Calculated properties

Co₅Pd (space group R32, #155) / DFT (PBEsol) / lattice constant a: 4.365 Å / cell length c: 12.16 Å
ZnSiCS, (11-20) film, about 8 Å thick (on the ordered crystal's own axes), with Te for the outermost S / HSE06@PBE / theoretical minimum direct band gap: 1.470 eV
KSbO3 (space group R-3) / DFT (r2SCAN) / D_calc: 4.506 g/cm3 / average nearest-neighbor distance ⟨dNN⟩: 2.118 Å / lattice constant a: 5.397 Å / cell length c: 18.31 Å / K–neighbour distance averaged over the 6 closest atoms: 2.734 Å; vs experiment: a = 5.361, c = 18.211 Å (diffraction)
rutile TiO2 (space group P42/mnm), (001) surface, 5.8 Å film / DFT (PBEsol) (remark: doubtful: it includes the strain energy of another functional's geometry) / E_surf: 1.11 J m⁻²; vs experiment: TiO2 (rutile, P42/mnm): mean surface energy = 2.2 J/m² (calorimetry)
CoRu (space group Cmcm), (001) surface, 5.9 Å film / DFT (PBEsol) / E_surf: 3.04 J m⁻²
YInScAlN₄ (space group Cm, #8) / PET-OMat-S (machine-learned potential) / formation enthalpy: -1.06 eV atom⁻¹
MnFePtNi (space group P4mm, #99), Ag atom occupying a Fe lattice site (Ag_Fe), site fraction 1/8 / DFT-LDA / density of states within about 0.4 eV of the Fermi energy: 0.997 states/eV per atom / spin polarization around the Fermi energy: -3.19 % / total spin magnetic moment of the cell: 3.765 μB / highest spin magnetic moment among all atomic sites: 2.901 μB
Sn₂BiSb₃Te₈ (space group Pm, #6) / GLLB-SC / CBM effective mass: 0.12 mₑ